DFT results

Calculations on Zn3FeTa2N6 (space group P21, No. 4) with r2SCAN yield a theoretical density of 7.68 g/cc, a ΔE vs. competing phases of 59 meV per atom and an atomisation energy per atom of 5.09 eV atom⁻¹.
With r2SCAN+rVV10, we obtain for Rb6PtTe2 (space group Immm, No. 71) a theoretical density of 3.81 g/cc, a ΔE vs. competing phases of 68 meV per atom and an atomisation energy per atom of 2.56 eV atom⁻¹.
With r2SCAN, we obtain for the LaNi2Ru3 (30-31) surface (space group P6/mmm, No. 191) an E_vac − EF of 3.79 eV.
With r2SCAN+D4, we obtain for LiB20N20 (space group P2/m, No. 10) a ΔHf of -1.34 eV atom⁻¹.
With r2SCAN, we obtain for Ta48MnSi15 (space group P1, No. 1) a computed electronic band gap of 0.00 eV.
With PBEsol, we obtain for La3Co4Si2B2Br (space group I-4m2) a ΔHf of -0.76 eV atom⁻¹.
With r2SCAN, we obtain for W4Al3B4 (space group Immm, No. 71) an elastic shear modulus of 162 GPa and an E of 401 GPa.
With r2SCAN+rVV10, we obtain for Ac8Mg7Ir4 (space group P-3, No. 147) a ΔHf of -0.34 eV atom⁻¹.
With HSE06, we obtain for LiZn4AuSi4F30 (space group P-1, No. 2) a computed electronic band gap of 2.62 eV.
With r2SCAN, we obtain for AgBO2 (space group Cc) a ΔHf of -1.61 eV atom⁻¹.
Calculations on the Y4Pa3Bi7 (100) surface (space group C2/m, No. 12) (slab: large) with RPBE yield a ΔE_CO* (RPBE) of -0.53 eV.
Calculations on the (110) surface of KGaTe2 (space group I4/mcm) with r2SCAN+rVV10 yield an ionization energy of 3.25 eV.
Calculations on Y4Ni11In20 (space group C2/m, No. 12) with r2SCAN yield a cell volume per atom of 18.8 Å³/atom. Measurements on it find a volume of 18.91 Å³/atom (diffraction).
Calculations on NiIn3 (space group P42/mnm, No. 136) with r2SCAN yield a theoretical density of 7.93 g/cc, a ΔE vs. competing phases of 55 meV per atom, an atomisation energy per atom of 3.06 eV atom⁻¹ and a total density of states (TDOS) at EF of 0.43 per eV per atom.
Calculations on Ta5Au6C4 (space group P-3m1) with r2SCAN yield a theoretical density of 16.35 g/cc, a ΔE vs. competing phases of 22 meV per atom, an atomisation energy per atom of 6.46 eV atom⁻¹ and a total density of states (TDOS) at EF of 0.36 per eV per atom.
Calculations on Sr3Pt2Sb2I (space group R-3m, No. 166) with r2SCAN+rVV10 yield a magnetization M of 0.00 μB/atom.
With HSE06, we obtain for Cu4Ga4Si7P12S4 (space group P-4) a computed Eg (direct) of 1.83 eV and a theoretical density of 3.50 g/cc.
With r2SCAN, we obtain for Mg7Be16N15 (space group P-31m) a cell volume per atom of 7.6 Å³/atom.
Calculations on wurtzite-derived Zn3MoN4 with r2SCAN yield a ΔHf of -0.36 eV atom⁻¹.
With r2SCAN, we obtain for PrPaO4 (space group I41/amd, No. 141) a ΔHf of -3.93 eV atom⁻¹.
Calculations on Sc2Zr2GeS8 (space group C2/m) with r2SCAN yield a magnetization M of 0.00 μB/atom.
With r2SCAN, we obtain for MgGa2SiN4 (space group Pmn21, No. 31) a magnetization M of 0.00 μB/atom.
Calculations on iron(III) molybdate (space group R-3, No. 148) with r2SCAN+U yield a computed Eg (direct) of 2.99 eV and a computed band gap including spin-orbit coupling of 2.98 eV.
Calculations on HfTi2N3 (space group I4/mmm, No. 139) with r2SCAN yield a B0 of 278 GPa.
Calculations on La8PtTa6MoO32 (space group P1, No. 1) with r2SCAN yield a computed electronic band gap of 1.46 eV.
With r2SCAN, we obtain for the Ca3Ga2Te2O12 (110) surface (space group I-42d, No. 122) an E_vac − EF of 6.00 eV.
With r2SCAN+rVV10, we obtain for TiS (space group R3m) a theoretical density of 4.06 g/cc, a ΔE vs. competing phases of 274 meV per atom, an atomisation energy per atom of 5.42 eV atom⁻¹ and a total density of states (TDOS) at EF of 0.40 per eV per atom. In experiments on TiS (P63/mmc), the density is 4.57 g/cm³ (x-ray).
With r2SCAN, we obtain for a neutral N vacancy in Ca3B2N4 (space group R-3m) a change in total supercell magnetisation on introducing a vacancy of 1 Bohr magnetons.
With HSE06, we obtain for TlTaO4 (space group P2/c, No. 13) a computed Eg (direct) of 4.01 eV, a theoretical density of 9.75 g/cc and a ΔE vs. competing phases of -21 meV per atom.
Calculations on Bi2OS2 (space group P4/nmm, No. 129) with r2SCAN+rVV10 yield an elastic shear modulus of 31 GPa and an E of 82 GPa.
With r2SCAN, we obtain for BaCaLuSi2O2N2F5 (space group I-4) a ΔHf of -3.09 eV atom⁻¹.
Calculations on CoRh2O4 (space group Fd-3m) with r2SCAN+U yield a cell volume per atom of 11.1 Å³/atom.